L12 FePd3 was studied in r2SCAN-L, where its net moment equals 1.08 μB per atom. In the lab, it shows a saturation moment per atom of 1.147 μB (experimental moment per unit cell).